With rigid-ion Morse (force field), we obtain for cubic perovskite barium germanate (optimized from Pm-3m input geometry) a cell volume per atom of 12.0 A^3/atom.
With DFT (PBE), we obtain for Mo2 O12 Te1 W1 (I4mm) ((001) in-plane biaxial strain of +1%) a cell volume per atom of 14.3 A^3/atom.
Experiment gives unstrained BaMnO3 (P63/mmc) a volume of 13.54 Å³/atom (diffraction). Calculations on 2H-barium manganite (P6_3/mmc) ((10-10) in-plane biaxial strain of +1%) with DFT (PBEsol) (remark: not the ground state) yield a cell volume per atom of 13.7 A^3/atom.
Calculations on Cu2 Ni1 Ru1 (Pmm2) with DFT (PBE) yield a cell volume per atom of 12.3 A^3/atom.
With PBE+D3(BJ), we obtain for K2SrH2Br2 (P4/mmm) (at 2 GPa) a cell volume per atom of 27.7 A^3/atom.
Calculations on Al3 In5 N4 P4 (P3m1) ((0001) in-plane biaxial strain of +2%) with PET-OMAD-S+D3(BJ) (machine-learned potential) yield a cell volume per atom of 18.2 A^3/atom.
With DFT (PBE), we obtain for Cd2 Hf1 O6 Zr1 (R3) a cell volume per atom of 13.6 A^3/atom.
As measured, unstrained SiC (P3m1) has a volume of 10.34 Å³/atom (diffraction). Calculations on 39R-silicon carbide (R3m) ((11-20) in-plane biaxial strain of +1.5%) with DFT (PBEsol) yield a cell volume per atom of 10.6 A^3/atom.